Calculated properties

Crystal	Symmetry	System	Functional	ΔEf [eV per atom]	experiment
Pd₂LaLi₄	No. 136	-	DFT (r2SCAN)	-0.40	-
ZnHg₃Te₄	No. 215	-	HSE06+D3	-0.27	-
RuW₃Ta₆	No. 11	-	DFT (r2SCAN)	-0.18	-
brookite (TiO₂)	-	-	DFT (r2SCAN)	-3.32	formation enthalpy -941.8 kJ/mol (brookite, 298 K)
NbZrSrBaO₆	No. 216	-	DFT (r2SCAN)	-3.31	-
Lu2O2S	P-3m1	-	hybrid DFT (HSE06)	-3.30	-
ScZr3Sb2	I4mm	-	DFT (r2SCAN)	-0.79	-
ZnNi₂La₃	No. 14	-	DFT (r2SCAN)	-0.27	-
CdRbCl₃	No. 62	-	r2SCAN+rVV10	-1.82	formation enthalpy -856.3 kJ/mol, or -1.775 eV per atom (by solution calorimetry)
Zr4Rh2O	Fd-3m	-	DFT (r2SCAN)	-1.36	-
Sn₁₆PbCd₇Be₈P₃₂	No. 81	-	hybrid DFT (HSE06)	-0.17	-
GaSiO3	I41/a	-	r2SCAN+rVV10	-2.41	-
Ni₃Zn₂SbO₈	No. 12	-	hybrid DFT (HSE06)	-1.47	-
Ir₁₆O₄₈Cl	No. 146	no spin	DFT (r2SCAN)	-0.56	-
GaAgTeS	No. 9	-	r2SCAN+rVV10	-0.43	-
InMgCuTe₃	No. 122	-	hybrid DFT (HSE06)	-0.62	-
WMo3Se8	P-6m2	-	r2SCAN+rVV10	-0.72	-
Al₅Sr₂Ba	No. 194	-	DFT (r2SCAN)	-0.31	-
AlZr₃C	No. 221	-	r2SCAN+rVV10	-0.61	-
CrZr₇P₁₆O₅₆	No. 2	-	DFT (PBEsol)	-2.63	-
CuYOSe	No. 129	-	DFT (r2SCAN)	-2.18	-
InBi₆Y₁₇O₃₆	No. 1	-	r2SCANh	-3.05	-
Y₄TeS₂	No. 166	-	DFT (r2SCAN)	-1.73	-
MoSc₂O₆	No. 136	-	hybrid DFT (HSE06)	-2.89	-